DFT results

PBEsol gives a sheet of ZrSnS2Se2 (+2% uniaxial strain along a shortest lattice vector, other dimensions held) a mean nearest-neighbor separation of 2.597 Å, a vertical height h between the lowest and highest atoms of 3.189 Å, a minimum first-shell distance around Se of 2.688 Å and a longest Se bond length in the first coordination shell of 2.744 Å.
PBE predicts that CsCl-type CoFe has a cell volume per atom of 11.6 Å^3/atom. In the lab, it shows a volume of 11.66 Å³/atom (diffraction).
MACE-MPA-0 (machine-learned potential) gives hexagonal close-packed Lu a cell volume per atom of 29.1 Å^3/atom. Measurements on it find a volume of 29.50 Å³/atom (diffraction).
MACE-MPA-0 (machine-learned potential) gives Pb3STe2 in I4/mmm a single-crystal elastic constant C44 of 12.22 GPa, a ν_VRH of 0.281, a longitudinal acoustic velocity (polycrystalline average) of 2.903 km s⁻¹, a polycrystalline transverse sound velocity of 1.603 km s⁻¹ and an elastic Debye temperature θ_D of 166.1 K.
rev-vdW-DF2 predicts that Re2SeTe3 in P2_1/m has a formation enthalpy of -0.03 eV per atom.
PBEsol gives In4Al2N3As3 in Pmm2 a mean density of states in a window of roughly ±0.4 eV centred on E_F of 0.170 states/eV per atom.
LDA predicts that ZrCr4N5 in I4/mmm (at the lattice parameters of ZrTi4N5) has a magnetization M of 0.76 μB per atom.
LDA gives Ni3Al in Fm-3m an avg. Fermi velocity v_F of 3.254 10⁵ m/s.
rev-vdW-DF2 gives FeZnTe2 in P-4m2 (+1.2% [110] uniaxial strain) a magnetization M of 0.00 μB per atom.
PBEsol gives Au3CuSn4 in C2/m (-2% biaxial strain in the (001) plane) a cell volume per atom of 21.1 Å^3/atom.
MACE-MPA-0 (machine-learned potential) gives Cu2AlGaO4 in P-3m1 a shear modulus (VRH average) of 64.24 GPa, a VRH-averaged elastic modulus E of 168.8 GPa, a single-crystal elastic constant C11 of 232.9 GPa, a single-crystal elastic constant C12 of 79.47 GPa, a single-crystal elastic constant C13 of 86.82 GPa and a single-crystal elastic constant C33 of 445.0 GPa.
PBEsol predicts that MgZnSSe in P3m1 (+2.4% (0001) biaxial strain, out-of-plane dimension fixed) has a mean nearest-neighbor separation of 2.417 Å, a minimum first-shell distance around Se of 2.498 Å and a longest Se bond length in the first coordination shell of 2.627 Å.
PBEsol gives WSiC2 in P-4m2 a formation enthalpy of 0.46 eV per atom.
PBE+U gives Cs2Ni3MnF12 in R-3m a magnetization M of 0.50 μB per atom.
MACE-MPA-0 (machine-learned potential) gives HfVTi2O8 in P2 a cell volume per atom of 12.4 Å^3/atom.
r2SCAN+D3(BJ) predicts that I-AuBr in I41/amd (+3.6% shear strain between [001] and [100]) has a theoretical minimum direct energy gap of 2.120 eV.
optB88-vdW predicts that graphite (C) in P6_3/mmc has a frequency of the lowest Γ-point optical mode (negative values denote imaginary frequencies) of 60.40 cm^-1.
optB88-vdW gives cubic K2SnCl6 in Fm-3m (remark: doubtful) a reciprocal of the direction-averaged inverse hole effective mass of 1.525 mₑ.
PET-OMAD-S (machine-learned potential) gives HfTa2Nb2C5 in Imm2 a bulk elastic modulus of 279 GPa.
PBEsol gives SnC in P63mc a theoretical minimum direct energy gap of 0.883 eV.
Tersoff (force field) predicts that Ge3Si5 in Pmm2 (under biaxial strain of +3% in the (001) plane) has a strain energy E_s of 16.70 meV/atom and an average in-plane stress (tensile positive) of 4.133 GPa.
PBE gives a 2D slab of GeBiSbTe4 (uniaxially strained by +1.5% along a shortest lattice vector) an electron affinity of 4.32 eV.
r²SCAN predicts that Ge2Si in I-4m2 (-1% biaxial strain in the (001) plane) has a frequency of the lowest Γ-point optical mode (negative values denote imaginary frequencies) of 87.60 cm^-1.
PBE predicts that TaWCN in P3m1 has a density ρ of 15.01 g/cc, a mean nearest-neighbor separation of 2.214 Å, an a-axis lattice constant of 2.925 Å, a c of 5.832 Å and a W-site bond length averaged over the 6 nearest neighbours of 2.214 Å.